Computed values

DFT (r2SCAN) run on Ba2YO3F (#129) finished: atomic volume = 18.6 Å³ per atom
r2SCAN+rVV10 run on PrRhTe (F-43m) finished: atomic volume = 24.6 Å³ per atom
PBE0 run on KNa5Ba3O6 (#11) finished: atomic volume = 17.6 Å³ per atom
r2SCAN+rVV10 run on Ba2SnSe3F2 (#62) finished: atomic volume = 25.3 Å³ per atom [experimental value: volume 25.42 Å³/atom (diffraction)]
r2SCAN+rVV10 run on Sc2CuAl (Fm-3m) finished: atomic volume = 18.3 Å³ per atom
DFT (r2SCAN) run on Ti2Ga5Ge (#123) finished: atomic volume = 15.5 Å³ per atom
r2SCAN+rVV10 run on GeSb2Br2 (#164) finished: atomic volume = 32.2 Å³ per atom
DFT (r2SCAN) run on Ce6SiO12 (#148) finished: atomic volume = 14.2 Å³ per atom